crystal	symmetry	functional	volume per atom [Å³ per atom]	measured
MnAg2Au6	C2/m	r²SCAN	17.2	-
Co2Zr2Hf	P4/mbm	r²SCAN	17.5	-
Pd2TeO6	P4_2/mnm	r²SCAN	11.5	-
Ga2Pd5Sr	Immm	r²SCAN	17.9	-
CrF3·2H2O	P21/c	r2SCAN+U+rVV10	8.5	-
Ga2Hf2Sc	P4/mbm	r²SCAN	19.4	-
Na2FrP	Pmmn	r2SCAN+rVV10	31.9	-
Ag2CuSr2	C2/m	r²SCAN	27.3	-
HgLi2GeO4	I-42m	r²SCAN	11.8	-
InK5I6	C2/m	r2SCAN+rVV10	42.8	-
Bi2TmO4Cl	P4/mmm	r²SCAN	16.4	volume 16.29 Å³/atom (diffraction)
GaPt2SrSi	P4/nmm	r²SCAN	19.0	-
Sr3BrCl5	C2/m	r2SCAN+rVV10	33.7	-
RbKThBr6	P-31c	r2SCAN+rVV10	41.2	-
C12H6N18ORb2	C2/c	r2SCAN+rVV10	12.8	volume 13.28 Å³/atom (diffraction)
Ba2AgLiBr6	P2_1/c	r2SCAN+rVV10	29.6	-
Sr3LaV4O12	I4/m	r2SCAN+U	11.6	-
VAg3S4	P-43m	r2SCAN+rVV10	26.0	-
Eu2AtBr3	P6_3mc	r2SCAN+rVV10	37.7	-
CsAgPbF6	P312	r²SCAN	22.5	-
C11H13Cl2N3OPt	P-1	r2SCAN+rVV10	10.6	-
Cr2AgAcO8	P-3m1	r²SCAN	16.5	-
C7H9CuIN	C2/c	r2SCAN+rVV10	10.8	-
AgBaSb	P-6m2	r2SCAN+rVV10	31.2	AgBaSb (P63/mmc): volume 30.99 Å³/atom (diffraction)